PBEsol+D3(BJ) run on Cu2As (001) [P4/nmm, no. 129], d_slab = 17.8 Å (remark: doubtful: it includes the strain energy of another functional's geometry) finished: surface energy = 1.51 J/m²
PBE+D3(BJ) run on W2S3Te [P3m1, no. 156], neutral Te-site vacancy, 24-atom simulation cell finished: computed widest gap near the Fermi level = 0.407 eV, computed gap between filled and empty levels = 0.407 eV
PBE+D3(BJ) run on 1T-hafnium diselenide [P-3m1, no. 164], free-standing 2D crystal, 2 ML finished: electron affinity = 5.03 eV
HSE run on ThTe2I2 [C2/m, no. 12], free-standing 2D crystal, 2 ML finished: ionization potential = 5.92 eV
GGA-PBE run on WSSe, free-standing 2D crystal (remark: doubtful) finished: electron affinity = 3.81 eV
r²SCAN+rVV10 run on InHg2AgY4 (11-20) [R-3m, no. 166], d_slab = 7.8 Å finished: density of states within about 0.2 eV of the Fermi level = 0.881 states/eV per atom
GGA-PBEsol run on RhLaSi3 (100) [I4mm, no. 107], d_slab = 6.4 Å finished: work function = 3.96 eV
PBE+D3(BJ) run on In2SeS [P-3m1], sheet, 1 layer (remark: doubtful) finished: ionization potential = 6.31 eV
GGA-PBE run on Hg2Cd2SeTe3 (11-20) [R3m, no. 160], d_slab = 11.6 Å finished: surface energy = 0.15 J/m²
GGA-PBEsol run on Co4NbTa [F-43m, no. 216], neutral Co-on-Ta antisite, 24-atom simulation cell (remark: doubtful) finished: net spin moment of the cell = 5.75 μB
GGA-PBEsol run on tetragonal tungsten(VI) oxide [P4/nmm, no. 129], biaxially strained by -1% in the (001) plane finished: lattice constant a = 5.284 Å, lattice constant c = 3.957 Å [expt.: unstrained WO3 (P4/nmm): a = 5.303, c = 3.935 Å (diffraction)]
GGA-PBEsol run on Al4As3P [P-43m, no. 215] finished: Vickers hardness (empirical estimate) = 6.187 GPa, longitudinal speed of sound in a polycrystal = 6.206 km/s, transverse speed of sound in a polycrystal = 3.477 km/s, elastic Debye temperature = 409.5 K
GGA-PBEsol run on ZrHfN2 [P4/mmm, no. 123] finished: lowest optical phonon at the zone centre (negative if imaginary) = 177.4 cm⁻¹
r²SCAN run on LiBC5 (010) [Amm2, no. 38], d_slab = 11.5 Å (remark: doubtful: it includes the strain energy of another functional's geometry) finished: surface energy = 3.29 J/m²
GGA-PBEsol run on zirconium nitride chloride, neutral Zr-site vacancy in a sheet, 24-atom simulation cell (remark: doubtful: the run may have ended in a false, metastable or unconverged electronic or spin state) finished: work function = 6.57 eV
LDA run on Sc3AlInN5 [Imm2] finished: computed band gap = 0.96 eV